DFT results

compound, space group, case, measured, functional, remark, result
tetragonal WPt5, #123, -, -, PBEsol, -, shear modulus (Hill average) 95.47 GPa; Young's modulus (Hill average) 258.4 GPa; elastic constant C11 476.6 GPa; elastic constant C12 156.6 GPa; elastic constant C13 240.9 GPa; elastic constant C33 406.7 GPa
zircon lutetium orthovanadate, -, -0.5% strain applied along the [110] axis, "unstrained LuVO4 (I41/amd): volume 12.80 Å³/atom (298 K, diffraction)", r²SCAN, -, volume 12.8 Å³/atom
rhombohedral Ni7Co, #166, -, -, PBEsol, -, volume 10.5 Å³/atom
orthorhombic Y8C2BiAs3, #38, -, -, PET-OMat-S (machine-learned potential), -, energy of formation -0.81 eV/atom
trigonal Sn3Cd3Se5Te, #156, at the lattice parameters of Sn3Ge3Se5Te, -, M06-SX, doubtful: so small a gap may close between the k-points, calculated band gap 0.05 eV
CaMg5As4, P-3m1, +2% biaxial strain in the (0001) plane, -, r²SCAN, "doubtful: the k-points may have missed a band edge, or a crossing of bands", mean electron mass 0.41 m_e
rhombohedral Pb3Cd2S3Te2, #160, "+3% strain along the [1-100] axis, no transverse cell relaxation", -, HSE06, -, calculated band gap 1.25 eV
monoclinic C7H12Cl6N6O6, #5, external pressure of 3 GPa, -, r2SCAN+D4, -, calculated smallest direct gap 4.181 eV